We ran r2SCAN50 on neutral interstitial O in gillardite (H6Cu3NiO6Cl2) (36-atom host supercell) and found that its calculated maximum gap around the Fermi energy is 8.552 eV, its calculated E_gap (HOMO-LUMO) is 8.552 eV, its total magnetization of the cell is 10 μB and its highest spin moment of any atom is 1.840 μB.

We ran DD-PBE0 on a Br-for-F substitution (1-fold site) in CsSbF4 (C2) (1 in every 16 substituted) and found that its calculated maximum gap around the Fermi energy is 7.448 eV and its calculated E_gap (HOMO-LUMO) is 7.448 eV.

We ran HSE06 on In2S3 (I41/amd) and found that its calculated maximum gap around the Fermi energy is 1.908 eV and its calculated E_gap (HOMO-LUMO) is 1.908 eV. As measured, it has a band gap of 2.0 eV (β, direct).

When an In-for-Ga substitution in a sheet of GaBNP (1 in every 8 substituted) is calculated with optPBE-vdW, the calculated maximum gap around the Fermi energy is 1.540 eV and the calculated E_gap (HOMO-LUMO) is 1.540 eV.

When Ag2GeTe3 (Cc) is calculated with PBE0 (remark: doubtful), the calculated maximum gap around the Fermi energy is 1.039 eV and the calculated E_gap (HOMO-LUMO) is 1.039 eV. As measured, Ag2GeTe3 (phase not stated) has a band gap of 0.25 eV (thermal gap, transport).

When the neutral Cr vacancy (4-fold site) in KCr3O8 (P-1) (36-atom host supercell) is calculated with HSE06, the calculated maximum gap around the Fermi energy is 1.234 eV, the calculated E_gap (HOMO-LUMO) is 1.234 eV, the total magnetization of the cell is 5 μB and the highest spin moment of any atom is 2.544 μB.

We ran LAK on BeO (Pm-3n) and found that its calculated maximum gap around the Fermi energy is 5.762 eV and its calculated E_gap (HOMO-LUMO) is 5.762 eV. Measurements on BeO (wurtzite, P63mc) find a band gap of 10.6 eV.

When a Sr-for-Ba substitution in Ba6ZrO8 (I4/mmm) (1 in every 12 substituted) is calculated with evGW0@r2SCAN, the calculated maximum gap around the Fermi energy is 3.881 eV and the calculated E_gap (HOMO-LUMO) is 3.881 eV.

We ran HSE06 on InAl3PAs3 (R3m) and found that its calculated maximum gap around the Fermi energy is 2.102 eV and its calculated E_gap (HOMO-LUMO) is 2.102 eV.

When Se substituting for S (site 3 of 4) in WSnS4 (P-3m1) (1 in 24) is calculated with r2SCAN0, the calculated maximum gap around the Fermi energy is 0.991 eV and the calculated E_gap (HOMO-LUMO) is 0.991 eV.

When a Cl-for-O substitution (4-fold site) in hexagonal Gd2O3 (P-3m1) (1 in every 18 substituted) is calculated with HSE06, the calculated maximum gap around the Fermi energy is 4.881 eV, the calculated E_gap (HOMO-LUMO) is 0.000 eV, the total magnetization of the cell is 85 μB and the highest spin moment of any atom is 6.916 μB. When undoped Gd2O3 (Ia-3) is measured, the band gap is 5.3 eV (approximate).

We ran HSE06 on neutral antisite Se on the S sublattice (site 2 of 2) in Pb4S3Se (R-3m) (32-atom host supercell) and found that its calculated maximum gap around the Fermi energy is 0.799 eV and its calculated E_gap (HOMO-LUMO) is 0.799 eV.

We ran r2SCAN+rVV10 on Tl2InTiCl6 (R-3) (remark: doubtful: the run may have ended in a false, metastable or unconverged electronic or spin state) and found that its calculated maximum gap around the Fermi energy is 1.375 eV and its calculated E_gap (HOMO-LUMO) is 0.000 eV.

We ran HSE12 on a Cr-for-Co substitution (site 2 of 2) in Co2B2O5 (P-1) (1 in every 8 substituted) and found that its calculated maximum gap around the Fermi energy is 1.978 eV, its calculated E_gap (HOMO-LUMO) is 1.978 eV, its total magnetization of the cell is 23 μB and its highest spin moment of any atom is 2.717 μB.

When Tl substituting for In (site 2 of 2) in Bi3InO6 (R-3) (1 in 4) is calculated with HISS, the calculated maximum gap around the Fermi energy is 3.800 eV and the calculated E_gap (HOMO-LUMO) is 3.800 eV.

When a N-for-O substitution (site 1 of 3) in MgZn2O3 (Cc) (1 in every 18 substituted) is calculated with r2SCAN, the calculated maximum gap around the Fermi energy is 0.900 eV and the calculated E_gap (HOMO-LUMO) is 0.712 eV. When MgZn2O3 (alloy, P63mc) is measured, the band gap is 3.99 eV (film, optical transmission).

We ran HSEsol on a Cl-for-Br substitution in CsBrF6 (R-3m) (1 in every 4 substituted) and found that its calculated maximum gap around the Fermi energy is 4.583 eV and its calculated E_gap (HOMO-LUMO) is 4.583 eV.

We ran LDA on a neutral interstitial Co atom in 4H-SiC (P63mc) (72-atom host supercell) and found that its calculated maximum gap around the Fermi energy is 0.955 eV and its calculated E_gap (HOMO-LUMO) is 0.000 eV. In the lab, undoped SiC (4H, P63mc) shows a band gap of 3.2 eV (scanning tunnelling spectroscopy).

We ran WC on InAl5As6 (P-4m2) and found that its calculated maximum gap around the Fermi energy is 1.224 eV and its calculated E_gap (HOMO-LUMO) is 1.224 eV.

We ran HSE06 on a Ga-for-Ge substitution in Cu2ZnGeS2Se2 (Fmm2) (12.5% Ga-doped) and found that its calculated maximum gap around the Fermi energy is 1.138 eV and its calculated E_gap (HOMO-LUMO) is 0.000 eV. Experimentally, Cu2ZnGeS2Se2 (alloy, I-4) has a band gap of 1.69 eV (film, external quantum efficiency edge).

When Cl substituting for O (6-fold site) in Ba3SrNb2O9 (P-3m1) (1 in 18) is calculated with r2SCAN (remark: doubtful: the moment doesn't fit the electron count, so bands are partly filled on this k-mesh), the calculated maximum gap around the Fermi energy is 3.044 eV and the calculated E_gap (HOMO-LUMO) is 0.000 eV.

When an Yb-for-Ca substitution in SrCaO4 (C2) (1 in every 9 substituted) is calculated with HISS, the calculated maximum gap around the Fermi energy is 2.354 eV and the calculated E_gap (HOMO-LUMO) is 2.354 eV.

We ran PBEsol on HgZn7SeTe7 (Pm) and found that its calculated maximum gap around the Fermi energy is 0.513 eV and its calculated E_gap (HOMO-LUMO) is 0.513 eV.

We ran HSE06 on BaTiO3 (C2221) and found that its calculated maximum gap around the Fermi energy is 3.561 eV and its calculated E_gap (HOMO-LUMO) is 3.561 eV. When BaTiO3 (P4mm) is measured, the band gap is 3.1 eV (powder, diffuse reflectance).

We ran DSH on Pb2AlTaO6 (R-3) and found that its calculated maximum gap around the Fermi energy is 4.176 eV and its calculated E_gap (HOMO-LUMO) is 4.176 eV.

When WMo3S3Se5 (Pm) is calculated with DD-r2SCANH, the calculated maximum gap around the Fermi energy is 1.201 eV and the calculated E_gap (HOMO-LUMO) is 1.201 eV.

We ran HSE06 on Cd5ZnS5Te (P3m1) (remark: doubtful) and found that its calculated maximum gap around the Fermi energy is 0.591 eV.

We ran M06-SX on a Mg-for-Cd substitution in CdHg2STe2 (Cm) (1 in every 6 substituted) and found that its calculated maximum gap around the Fermi energy is 0.975 eV and its calculated E_gap (HOMO-LUMO) is 0.975 eV.

We ran RS-DDH on a neutral P-on-As antisite (site 3 of 3) in Al6P2As3Sb (P3m1) (48-atom cell) and found that its calculated maximum gap around the Fermi energy is 1.132 eV and its calculated E_gap (HOMO-LUMO) is 1.132 eV.

When a Bi-for-Cd substitution in CdHg5S6 (P1) (1 in every 4 substituted) is calculated with LDA, the calculated maximum gap around the Fermi energy is 1.103 eV and the calculated E_gap (HOMO-LUMO) is 0.000 eV.

When Al8GaB15P24 (P3m1) is calculated with SCAN+rVV10, the calculated maximum gap around the Fermi energy is 0.436 eV and the calculated E_gap (HOMO-LUMO) is 0.436 eV.

We ran HSE06 on the neutral S vacancy (site 4 of 4) in CdHgSSe (Cm) (32-atom host supercell) and found that its calculated maximum gap around the Fermi energy is 1.306 eV and its calculated E_gap (HOMO-LUMO) is 1.306 eV.